Computed values

According to PBE+D3, Ta3N5 (tantalum(V) nitride) (space group Cmcm, #63) has an a of 3.885 Å, a unit-cell parameter b of 10.250 Å and a c-axis length of 10.276 Å. When it is measured, a = 3.886, b = 10.212, c = 10.262 Å (diffraction, on the paper's own axes).

At the r2SCAN+D4 level, Ni3Ti-type ZrPd3 shows an a of 5.630 Å and a c-axis length of 9.261 Å. Experiment gives it a = 5.612, c = 9.235 Å.

According to r2SCAN+D4, Au2HfAl (space group Fm-3m, #225) has an a of 6.556 Å. Experiment gives it a = 6.55 Å (Cu2AlMn type, from two-phase alloy of this nominal composition, X-ray powder diffraction).

According to HSEsol, Heusler Ru2TiSn (space group Fm-3m) has an a of 6.179 Å.

At the RPBE level, double perovskite Ca2AlNbO6 shows an a of 5.448 Å, a unit-cell parameter b of 5.520 Å, a c-axis length of 9.456 Å and a beta of 125.08 °. Measurements on Ca2AlNbO6 (P21/c) find a = 5.374, b = 5.414 Å (X-ray powder diffraction, on the paper's own axes).

According to r2SCAN0, CdSb (space group Pbca) has an a of 6.487 Å, a unit-cell parameter b of 8.294 Å and a c-axis length of 8.604 Å. As measured, it has a = 6.47 Å (300 K, on the paper's own axes).

According to r2SCAN+rVV10, K2Si2O5 (potassium disilicate) (space group Cc, #9) has an a of 16.170 Å, a unit-cell parameter b of 11.224 Å, a c-axis length of 9.866 Å and a beta of 115.75 °.

At the rVV10 level, GdAgGe (space group P-62m, #189) shows an a of 7.281 Å and a c-axis length of 4.277 Å. When it is measured, a = 7.165, c = 4.234 Å (diffraction).

At the BEEF-vdW level, PtSe2 (platinum diselenide) (space group P-3m1, #164) shows an a of 3.771 Å and a c-axis length of 5.994 Å. As measured, PtSe2 (P-3m1) has a = 3.724, c = 5.062 Å (trigonal, C6).

At the BLYP level, CuH (copper(I) hydride) (space group P63mc, #186) shows an a of 2.911 Å and a c-axis length of 4.709 Å. When CuH (P63mc) is measured, a = 2.89, c = 4.61 Å (wurtzite, X-ray and neutron diffraction).

At the r2SCAN0 level, wurtzite cadmium selenide (space group P63mc, #186) shows an a of 4.326 Å and a c-axis length of 7.044 Å. As measured, CdSe (P63mc) has a = 4.3, c = 7.02 Å (hexagonal, single crystal).

At the BLYP level, monoclinic gallia shows an a of 12.594 Å, a unit-cell parameter b of 3.111 Å, a c-axis length of 5.929 Å and a beta of 103.71 °. Measurements on it find a = 12.226, b = 3.039, c = 5.808 Å (295 K, powder X-ray diffraction, on the paper's own axes).

According to r2SCAN+rVV10, Ca(OH)2 (hydrated lime) (space group P-3m1, #164) has an a of 3.568 Å and a c-axis length of 4.762 Å. In experiments on it, a = 3.584, c = 4.896 Å (CdI2 type).

At the PBE level, Mn5Si3-type Y5Si3 shows an a of 8.454 Å and a c-axis length of 6.377 Å. In the lab, Y5Si3 (P63/mcm) shows a = 8.409, c = 6.342 Å (polycrystal, powder X-ray diffraction).

According to optB86b-vdW, β-MgMoO4 (space group C2/m) has an a of 10.325 Å, a unit-cell parameter b of 9.318 Å, a c-axis length of 7.067 Å and a beta of 107.01 °.

According to PBE+U, CaFe4Sb12 (space group Im-3, #204) has an a of 9.493 Å. In experiments on CaFe4Sb12 (Im-3), a = 9.171 Å (skutterudite).

At the vdW-DF3-opt2 level, antifluorite lithium telluride (space group Fm-3m, #225) shows an a of 6.471 Å. Experiment gives it a = 6.51 Å (cF12).

According to vdW-DF-cx, K4Ge(P2S6)2 (space group C2/c, #15) has an a of 11.943 Å, a unit-cell parameter b of 7.770 Å, a c-axis length of 23.247 Å and a beta of 99.65 °.

At the LDA level, demicheleite-(Cl) (bismuth sulfide chloride) (space group Pnma, #62) shows an a of 7.572 Å, a unit-cell parameter b of 3.930 Å and a c-axis length of 9.702 Å. In the lab, it shows a = 7.7, b = 4, c = 9.87 Å (diffraction, on the paper's own axes).

At the r2SCAN+D3 level, rhodochrosite (manganese(II) carbonate) (space group R-3c, #167) (remark: D3 may have made this false) shows an a of 4.763 Å and a c-axis length of 15.475 Å. In experiments on MnCO3 (R-3c), a = 4.74, c = 15.54 Å (rhodochrosite).

At the HSE06 level, Ca2CuO3 (space group Immm) shows an a of 3.256 Å, a unit-cell parameter b of 3.771 Å and a c-axis length of 12.208 Å. As measured, it has a = 3.259, b = 3.779, c = 12.239 Å (diffraction, on the paper's own axes).

According to vdW-DF-cx, germanium-I has an a of 5.680 Å. When it is measured, a = 5.657 Å (diamond).

At the r2SCANh level, chalcopyrite zinc germanium arsenide shows an a of 5.664 Å and a c-axis length of 11.174 Å. When it is measured, a = 5.672, c = 11.153 Å (chalcopyrite, 298 K).

According to PBEsol, Ni2MnIn (space group Fm-3m, #225) has an a of 5.959 Å. Experimentally, it has a = 6.068 Å (diffraction).